Computed values

With DFT (PBEsol), we obtain for NbCr2Si6 [C222] an atomic volume of 12.7 A^3/atom.

Calculations on hcp Ag [#194] (+0.75% biaxial strain parallel to (11$\bar{2}$0)) with EAM (force field) yield an atomic volume of 17.3 A^3/atom. Experimentally, unstrained Ag (P63/mmc) has a volume of 17.81 Å³/atom (diffraction).

Calculations on Hf$_2$ZrTiO$_8$ [#21] (ε_[001] = +1.6%, uniaxial) with PET-OMAD-S (machine-learned potential) yield an atomic volume of 13.3 A^3/atom.

Calculations on Mg$_2$CdZnS$_4$ [#6] with PET-OMAD-S (machine-learned potential) yield an atomic volume of 22.2 A^3/atom.